Calculated properties

1. hexagonal GeSb2Te4: hybrid DFT (HSE06) theoretical lowest direct bandgap 0.66 eV
2. Mn5Ga2Al in I4/mmm: DFT (r2SCAN) bulk modulus 72 GPa
3. In2GaN3 in Cmc21: DFT (r2SCAN) volume per atom 14.0 Å^3/atom
4. ThCr2Ge2C in P4/mmm, (001) surface: DFT (r2SCAN) γ_surf 1.43 J/m^2
5. V8C7 in P4332: DFT (r2SCAN) formation energy -0.64 eV atom⁻¹
6. Ti5Si3 in P63/mcm: a learned potential, at 300 K with vibrations, on a structure that the potential relaxed and DFT didn't volume at 300 K from a machine-learned potential including vibrational effects 15.45 Å^3/atom [lab value: volume 15.57 Å³/atom (diffraction)]
7. W2B(001) surface in I4/mcm: the study of adsorption in HSE06+D4 (starting from r2SCAN's structures) hydrogen adsorption energy E_ads at the HSE06-D4 level -1.04 eV, nitrogen adsorption energy E_ads at the HSE06-D4 level -2.52 eV, hydrogen adsorption energy minus nitrogen adsorption energy using HSE06 with the D4 dispersion correction 1.48 eV
8. Gd3Ni6Al2 in Im-3m: DFT (r2SCAN) volume per atom 16.1 Å^3/atom [lab value: volume 16.43 Å³/atom (diffraction)]
9. Ta2Ni3(105) surface in I4/mmm: DFT (r2SCAN) electron work function 4.47 eV
10. ZrWO4 in P2/c: hybrid DFT (HSE06) theoretical lowest direct bandgap 1.63 eV, theoretical band-gap energy (incl. SOC) 1.42 eV
11. zinc-blende CdS in F-43m: the RPA on formation and cohesion (on r2SCAN's orbitals) RPA formation energy -0.78 eV atom⁻¹, atomisation energy per atom within the random phase approximation (RPA) 2.65 eV atom⁻¹ [lab value: formation enthalpy -147.6 kJ/mol, or -0.7651 eV/atom (powder, 298 K, oxide melt drop solution calorimetry); CdS (phase not stated): cohesive energy 132 kcal/mol, or 2.86 eV per atom (four-coordinate structure)]
12. Dy3BiO3 in C2/m: DFT (r2SCAN) shear modulus of elasticity 48 GPa, E 126 GPa
13. VRuP2 in P21/m: DFT (r2SCAN) total magnetic moment per atom 0.00 μB per atom
14. Rh16W7SbO48 in Fmmm, treated as non-magnetic: DFT (r2SCAN) ρ 8.17 g/cm³, cohesion energy 5.38 eV atom⁻¹, DOS(EF) 0.23 per eV per atom
15. stannite Ag2CdGeSe4 in I-42m: r2SCAN+rVV10 formation energy -0.34 eV atom⁻¹
16. BiSiTe3 in P-31m: r2SCAN+rVV10 theoretical bandgap energy 0.95 eV [lab value: BiSiTe3 (R-3): band gap 0.25 eV (infrared absorption edge)]
17. Mn15Ni16Sn in Fm-3m: DFT (r2SCAN) maximum local magnetic moment 3.80 Bohr magnetons, magnetization 2.08 T, magnitude of the spin polarisation P at the Fermi energy 51 %, ferromagnetic stabilization energy relative to the lowest competing magnetic order 21 meV per magnetic atom
18. BaCaSn in Pnma: hybrid DFT (HSE06) p-type Fermi surface complexity factor calculated with the HSE06 hybrid functional 3.7, smallest principal hole effective mass (HSE06) 0.41 mₑ, HSE06-calculated hole mass mh along the highest-mass direction 11.03 mₑ, minimum same-k energy spacing between the topmost valence band and the next near the valence band maximum in HSE06 0.06 eV, assured hole complexity factor calculated with the HSE06 hybrid functional 3.7, assured hole density-of-states effective mass (HSE06) 1.56 mₑ
19. Zr3TiN4 in Cmmm: DFT (r2SCAN) (remark: 100% if the elements aren't told apart) surface area fraction of the dominant form on the equilibrium crystal shape 67 %
20. LaGeSi in I41md: DFT (r2SCAN) volume per atom 22.9 Å^3/atom
21. AlPO4 in I-4: DFT (r2SCAN) formation energy -2.85 eV atom⁻¹ [lab value: AlPO4 (phase not stated): formation enthalpy -1733 kJ/mol (298 K)]
22. ScNiZn(112) surface in Pnma, treated as non-magnetic: r2SCAN+rVV10 electron work function 3.99 eV
23. hexagonal FeGe(10-13) surface in P6/mmm: DFT (r2SCAN) γ_surf 1.36 J/m^2
24. CaLa2Te4(112) surface in I-42d: r2SCAN+rVV10 γ_surf 0.61 J/m^2
25. InVO4 in Cmcm: hybrid DFT (HSE06) lowest antisite pair formation energy 4.12 eV
26. Na2HgO2 in I4/mmm: DFT (r2SCAN) r2SCAN electronic dielectric constant 3.49
27. Ca12Ag5In in Immm, (110) surface: DFT (r2SCAN) γ_surf 0.64 J/m^2
28. KAsO3 in P-1: DFT (r2SCAN) shear modulus of elasticity 10 GPa, E 27 GPa
29. Mg6Se5S in C2/m: DFT (r2SCAN) ρ 3.96 g/cm³, ΔE vs. competing phases 16 meV atom⁻¹, cohesion energy 3.65 eV atom⁻¹
30. ScGaO3(11-20) surface in P63cm: DFT (r2SCAN) r2SCAN molecular adsorption energy of H2O -1.03 eV
31. TlIn5Se7 in P21/m: r2SCAN+rVV10 ρ 6.52 g/cm³, ΔE vs. competing phases -10 meV atom⁻¹, cohesion energy 3.31 eV atom⁻¹
32. BiAl(BO3)2 in R-3, (10-14) surface: DFT (r2SCAN) E_vac − E_VBM 6.74 eV